Simulation summary

tetragonal In2AlAsSb2 [I-4m2], +3% (001) biaxial strain by DFT (PBEsol) => theoretical band gap 0.00 eV
rhombohedral CaBi2SnO6 [R3], +1% uniaxial deformation along [11-20] by r2SCAN+D3(BJ)-ATM => theoretical band gap 3.45 eV
monoclinic InGaB2P3Sb [Cm] by HSE06 hybrid DFT => volume 18.2 Å³ per atom
monoclinic SrCa5Ga4As8 [C2] by HISS => theoretical band gap 1.52 eV
V5Al [Cmmm], on the lattice of Nb5Al by r2SCAN meta-GGA => density of states within about 0.2 eV of the Fermi level 1.336 states/eV per atom
rock-salt zirconium monocarbide [Fm-3m], +3% (110) biaxial strain by MS-PBEl => volume 13.7 Å³ per atom [expt.: unstrained ZrC (Fm-3m): volume 12.98 Å³/atom (298 K, diffraction)]
cubic HgInCl [F-43m] by r2SCAN meta-GGA => formation energy -0.54 eV per atom
tetragonal WPt2 [I4/mmm] by r2SCAN meta-GGA => density of states within about 0.2 eV of the Fermi level 0.492 states/eV per atom, mean Fermi velocity 2.591 10⁵ m/s
MgSc2Ga [Fm-3m] by HSE06 hybrid DFT => volume 20.2 Å³ per atom
rhombohedral potassium niobium oxide by DFT-LDA => lowest optical phonon at the zone centre (negative if imaginary) 162.1 cm⁻¹
hexagonal Ti2Sn [P63/mmc], at a pressure of 12 GPa by vdW-DF3-opt2 => theoretical band gap 0.00 eV
rhombohedral Mg2Pd3Sn2 [R3m] by WC => volume 18.5 Å³ per atom
WC-type molybdenum monocarbide, +1% (0001) biaxial strain by PET-OMAD-S (machine-learned potential) => volume 10.3 Å³ per atom
Be2GePbP4 [I-4] by DFT (PBEsol) => formation energy -0.13 eV per atom
rhombohedral BAl4PSb4 [R3m] by optB88-vdW => density of states within about 0.2 eV of the Fermi level 0.029 states/eV per atom
Hf2MoN3 [Immm] by PBEsol+DMFT => largest lasting moment of a d shell in the paramagnet 0.222 μB, largest instantaneous moment of a d shell 1.618 μB, mass enhancement of the quasiparticles 1.172